When BeSnN2 [Pna21] is calculated with r²SCAN, the formation energy is -0.46 eV per atom.
When V2Se [P4/nmm] is calculated with r2SCAN+rVV10, the formation energy is -0.54 eV per atom.
We ran HSE06, on the structure from r2SCAN, of the electrons alone, at long wavelengths on CsSbP2O7 [C2] and found that its birefringence in HSE06 is 0.092 and its refractive index in HSE06 is 1.607.
When RhPO4 [Cmcm] is calculated with r²SCAN, the formation energy is -1.71 eV per atom.
When G-praseodymium disilicate (100) is calculated with r²SCAN (remark: 4f levels left out), the ionization potential is 5.33 eV.
When LaAlN2 [Pbca] (spin polarization neglected) is calculated with r²SCAN, the volume is 14.2 Å³ per atom.
We ran r²SCAN on Ba2C12HF [P3m1] and found that its formation energy is -0.49 eV per atom.
When Ca2HgAs2 [Cmc2_1] is calculated with HSE06, the formation energy is -0.96 eV per atom.
We ran HSE06 on Ba4SrO5 [Cmcm] and found that its formation energy is -2.58 eV per atom.
We ran HSE06 on BaBiCuTe3 [Pnma] and found that its net magnetic moment is 0.00 μB per atom.
We ran r²SCAN on GaSbO4 [P21/c] (temperature: 300) and found that its lattice thermal conductivity along c at 300 K by the Boltzmann equation in r2SCAN is 21.23 W/(m K).
We ran r2SCAN+D4 on alpha-copper gallium oxide and found that its volume is 10.8 Å³ per atom. As measured, it has a volume of 11.32 Å³/atom (diffraction).